Calculated properties

| crystal | space group | case | experimental value | theory | remark | net magnetization [μ_B/atom] |
|---|---|---|---|---|---|---|
| Tl2KVF6 | Fm-3m, #225 | - | - | PBE | - | 0.2 |
| FePt3 | P4/mmm, #123 | pressure: 3 GPa | Fe0.25Pt0.75 (alloy, Fm-3m) at ambient pressure: saturation moment per atom 0.94 μB (4.2 K, magnetization) | PBEsol | - | 0.0 |
| vanadyl molybdate | P4/n, #85 | shear strain of +2.4% between the [001] and [110] directions | - | PBEsol | doubtful: the cells may differ in a second way, such as a distortion that only some of them made, so their differences needn't come from the stated change | 0.1 |
| FeCoNi2 | Pmm2 | +0.5% uniaxial strain along [001] | - | optB86b-vdW | - | 1.4 |
| MoReS3Se | P3m1, #156 | - | - | r2SCAN+rVV10 | - | 0.1 |
| chromium sulfide bromide | Pmmn, #59 | [001] axis strained uniaxially by +0.8% | unstrained CrSBr (orthorhombic layered van der Waals, Pmmn): saturation moment per atom 0.9167 μB (single crystal, in a saturating field, magnetization) | rev-vdW-DF2 | - | 1.0 |
| CsCl-type iron monoaluminide | - | - | - | PBEsol | - | 0.4 |
| FePt | R-3m | spins ferromagnetic | FePt (P4/mmm): net moment 1.7 μB/atom | r2SCAN | - | 1.7 |
| TiVS4 | - | 2D slab | - | PBEsol | doubtful | 0.0 |
| IrCo2 | P-3m1 | - | - | PBE | not the ground state | 1.1 |
| CoAg | R-3m, #166 | - | - | PBEsol | - | 0.9 |
| RuRhCo2 | Cmmm, #65 | biaxially strained by +1.6% in the (001) plane | - | PBEsol | - | 0.5 |
| Rb2Ni6O7 | Pnnm, #58 | - | - | PBE+U | - | 0.0 |
| Li4RuMnO6 | C2 | - | - | PBE+U | - | 0.1 |
| orthorhombic lanthanum chromite | - | alternating spin-up and spin-down (110) planes | - | PBE+U | - | 0.0 |
| Mn2Ir3Au3 | P-4m2, #115 | - | - | LDA (VWN) | - | 0.9 |